{"compound": "NaHf3P4", "space_group": "R-3m", "method": "r²SCAN", "total magnetic moment per atom [μB per atom]": 0.00}
{"compound": "KAgBi₂S₄", "space_group": "R-3m, no. 166", "method": "PBEsol, harmonic", "highest phonon frequency calculated with PBEsol [1/cm]": 267, "PBEsol minimum phonon frequency ω_min (negative if imaginary, otherwise set to 0) [1/cm]": 0, "PBEsol frequency of the lowest zone-center optical mode (imaginary given as negative) [1/cm]": 34, "average Ag vibrational frequency (PBEsol) [1/cm]": 68, "PBEsol rms displacement of Ag along one axis at 298 K [angstrom]": 0.135, "PBEsol rms displacement of Ag along one axis at 0 K [angstrom]": 0.0498}
{"compound": "Na₂HfF₆", "space_group": "P-31m, no. 162", "method": "PBE0", "theoretical direct gap Eg^dir [eV]": 10.39, "density ρ [g/cm3]": 4.42}
{"compound": "AuSbO₄", "space_group": "Cmmm, no. 65", "method": "HSE06", "theoretical direct gap Eg^dir [eV]": 2.67}
{"compound": "LiMgIrZn", "space_group": "F-43m, no. 216", "method": "GGA-PBEsol", "total magnetic moment per atom [μB per atom]": 0.00}
{"compound": "Hf₃Mo₃BeAs₂", "space_group": "P-62m, no. 189", "method": "GGA-PBEsol", "density ρ [g/cm3]": 11.39, "electronic DOS g(EF) [per eV per atom]": 1.01}
{"compound": "Ca₂Rh₃Si", "space_group": "R-3m, no. 166", "method": "r²SCAN", "total magnetic moment per atom [μB per atom]": 0.00}
{"compound": "In₂S₃", "space_group": "R3m, no. 160", "method": "rev-vdW-DF2", "density ρ [g/cm3]": 4.43, "experiment": "In2S3 (I41/amd): density 4.63 g/cm³"}
{"compound": "Lu₂CBr₂", "space_group": "R-3m, no. 166", "method": "HSE06", "theoretical Eg [eV]": 1.60}
{"compound": "Li₂PdAu", "space_group": "P4/mmm, no. 123", "method": "r²SCAN", "electrical resistivity at 300 K [micro-ohm cm]": 4.1}
{"compound": "SiCN", "space_group": "Pbcn, no. 60", "method": "r²SCAN+rVV10", "total magnetic moment per atom [μB per atom]": 0.00}
{"compound": "YRuSn2", "space_group": "Cmcm", "system": "wavelength: 633, thickness: 10", "method": "PBEsol, from the optical spectrum", "plasma frequency of the Drude term [eV]": 3.41}
{"compound": "SrCdSbH", "space_group": "P3m1, no. 156", "method": "DD-r²SCANH with spin-orbit coupling", "difference between the lowest direct and fundamental band gaps (E_dir − Eg) in DD-r2SCANH [eV]": 0.17}
{"compound": "LaAu₄", "space_group": "I4/mmm, no. 139", "method": "r²SCAN+rVV10", "cell volume per atom [Å^3/atom]": 21.3}
{"compound": "InOBr", "space_group": "P4/nmm", "method": "vdW-DF3-opt2", "density ρ [g/cm3]": 5.98}
{"compound": "Ba(NO₂)Cl", "space_group": "Pmmn, no. 59", "method": "the Bethe-Salpeter equation (on r²SCAN's bands)", "Eb^BSE (lowest singlet exciton) [eV]": 2.800, "energy separation from S1 to the first bright excitonic state [meV]": 2294, "total oscillator strength of the lowest bright exciton [per nm³]": 0.38, "singlet–triplet energy gap ΔEST [meV]": 1104.2}
{"compound": "PdTl₂", "space_group": "I4/mcm, no. 140", "method": "r²SCAN", "theoretical Eg [eV]": 0.00, "experiment": "band gap 0 eV (C16, a metal, no gap)"}
{"compound": "DyRh₂Bi", "space_group": "Fm-3m, no. 225", "method": "r²SCAN", "density ρ [g/cm3]": 12.61, "electronic DOS g(EF) [per eV per atom]": 1.054}
{"compound": "CdIn2Se4", "space_group": "I-42m", "method": "HSE06", "cell volume per atom [Å^3/atom]": 29.4}
{"compound": "Si2PS3", "space_group": "P2/m", "method": "HSE06+D3", "total magnetic moment per atom [μB per atom]": 0.00}
{"compound": "BaPbTi₂O₆", "space_group": "P4mm, no. 99", "system": "temperature: 300, bands: hse06, carriers: holes, doping: 19", "method": "AMSET (r²SCAN's bands fitted to HSE06's, with spin-orbit coupling)", "S (AMSET, p = 10¹⁹ cm⁻³, T = 300 K) [μV K⁻¹]": 176, "AMSET-calculated p-type power factor maximized over carrier concentration at 300 K [μW/(cm K²)]": 4.2, "peak p-type ZT at 300 K with an assumed lattice thermal conductivity": 0.12}
{"compound": "Pd₃CdTl₂", "space_group": "P6/mmm, no. 191", "method": "HSE06", "theoretical Eg [eV]": 0.00}
{"compound": "CaCN₂", "space_group": "R-3m, no. 166", "method": "PBEsol, at 300 K with vibrations", "vibrationally corrected PBEsol equilibrium volume at 300 K [Å^3/atom]": 14.46, "experiment": "volume 14.54 Å³/atom (diffraction)"}
{"compound": "ScNbB₄", "space_group": "P6/mmm, no. 191", "method": "r²SCAN", "hyperbolic bandwidth [eV]": 0.00, "CIE 1976 a,b chroma": 3, "L*": 78, "CIE a*": 0.00, "colour coordinate b*": 3, "lowest principal plasma energy [eV]": 3.63}